DFT results

- OsRu$_3$B$_8$ [Amm2]: SevenNet-l3i5 (machine-learned potential) volume per atom 9.2 Å^3/atom
- SnHfSi$_2$O$_8$ [Imm2], under an applied pressure of 5 GPa: DFT-PBEsol a 6.354 Å, cell parameter along the b axis 6.289 Å, cell parameter along the c axis 5.927 Å, crystallographic density D$_x$ 6.750 g/cm³, average distance from each atom to its closest neighbor 1.801 Å, average Hf-site bond length (6 nearest neighbors) 2.030 Å
- ordered Mg$_{0.5}$Zn$_{0.5}$O [P-4m2]: GW (G0W0@PBEsol) theoretical minimum direct band gap 3.776 eV [expt.: Mg0.5Zn0.5O (alloy, P63mc): band gap 4.5 eV (film)]
- Co4GeSi3 [R3], +1.2% shear strain between [0001] and [11-20]: rev-vdW-DF2 total energy per atom referenced to zero strain 0.497 meV atom⁻¹, shear stress component 1.184 GPa
- NbWSi$_4$ [C2/m], -3% isotropic strain within the (001) plane: AM05 theoretical energy gap 0.00 eV
- ordered Ge$_{0.5}$Si$_{0.5}$O$_2$ [Cmmm], +1.5% isotropic strain within the (001) plane: PBE+D3 total energy per atom referenced to zero strain 4.659 meV atom⁻¹, mean in-plane stress σ$_∥$ (positive = tensile) 5.403 GPa
- Pb$_3$HgTe$_4$ [R3m], lattice parameters set to Cd$_3$HgTe$_4$ values: DFT-PBE average distance from each atom to its closest neighbor 2.999 Å, average Pb-site bond length (4 nearest neighbors) 3.037 Å
- c-sodium thiophosphate: DFT-PBEsol a 6.918 Å, crystallographic density D$_x$ 2.289 g/cm³, average distance from each atom to its closest neighbor 2.349 Å [expt.: a = 6.978 Å (powder), density 2.2 g/cm³ (cubic, approximate value)]
- MgB$_2$ZrO$_6$ [R-3]: HSE06@PBE theoretical energy gap 6.37 eV
- cubic CsSnI3 [Pm-3m], -2.4% biaxial strain in the (111) plane: DFT-PBEsol (remark: doubtful) total energy per atom referenced to zero strain 3.469 meV atom⁻¹
- LiGaO2 [P4/mmm]: PW91 effective mass of electrons 0.21 mₑ
- HfZrCN [Cm], uniaxial strain ε = -0.8% along [100]: DFT (LDA) a 10.59 Å, cell parameter along the b axis 3.228 Å, cell parameter along the c axis 9.109 Å, crystallographic density D$_x$ 10.44 g/cm³, average distance from each atom to its closest neighbor 2.258 Å, shortest C–neighbor distance in the first coordination shell 2.244 Å
- YBiO$_4$ [I4$_1$/amd]: HSE06@PBE theoretical minimum direct band gap 2.362 eV
- Cs2SiCl2F4 [I4/mmm], +1% biaxial strain in the (110) plane, other dimensions held: DFT-PBEsol hole effective mass (harmonic mean over directions) 2.281 mₑ, total energy per atom referenced to zero strain -0.119 meV atom⁻¹, mean in-plane stress σ$_∥$ (positive = tensile) 0.248 GPa
- BaPd$_2$P$_2$ [I4/mmm], input structure in space group I4/mmm: MACE-MPA-0 (machine-learned potential) elastic Debye temperature θ$_D$ 273.2 K
- ordered GaSe$_{0.5}$S$_{0.5}$ [R3m]: PBE+D3(BJ) ΔE$_f$ -0.63 eV/atom
- ZrNiGe$_2$ [Pmc2$_1$]: revTPSS volume per atom 15.8 Å^3/atom
- CoNi$_4$Cu$_5$ [P-6m2], under an applied pressure of 20 GPa: revPBE mean density of states in a window of roughly ±0.2 eV centred on E$_F$ 0.817 states/eV per atom, spin polarisation near the Fermi level -22.63 %, maximum atom-resolved spin moment 1.521 Bohr magnetons
- tritungsten carbide (W$_3$C) [Pnma], -1.6% isotropic strain within the (010) plane: LAK mean density of states in a window of roughly ±0.4 eV centred on E$_F$ 0.374 states/eV per atom
- TaTiNb$_2$Cu$_4$ [P4mm], under an applied pressure of 8 GPa: DFT-r2SCAN a 3.138 Å, cell parameter along the c axis 11.56 Å, crystallographic density D$_x$ 9.758 g/cm³, average distance from each atom to its closest neighbor 2.580 Å, shortest Cu–neighbor distance in the first coordination shell 2.524 Å, d$_{max}$ from Cu to its first coordination shell 2.673 Å
- rock-salt CsF [Fm-3m], at 1 GPa: DFT-PBEsol effective mass of electrons 0.39 mₑ
- PtNiSi$_2$ [Pmc2$_1$], uniaxial strain ε = -1.5% along [001]: DFT-PBE mean density of states in a window of roughly ±0.2 eV centred on E$_F$ 0.251 states/eV per atom, total energy per atom referenced to zero strain 2.295 meV atom⁻¹, uniaxial stress (+ tensile, − compressive) -3.433 GPa
- Fe$_2$PtPd$_3$Ni$_2$ [Amm2]: DFT-PBEsol net magnetization 1.12 μB per atom
- layered LiCoO2 [R-3m], +1% biaxial strain in the (0001) plane: vdW-DF2 volume per atom 8.9 Å^3/atom [expt.: unstrained LiCoO2 (R-3m): volume 8.04 Å³/atom (298 K, diffraction)]